Simulation summary

crystal & system & functional & volume [Å³/atom] & experimental value \\
\hline
1T-PtSe$_{2}$ & (0001) biaxial strain, ε = +2.4% & vdW-DF-C09 & 20.7 & unstrained PtSe2 (P-3m1): volume = 20.18 Å³/atom (diffraction) \\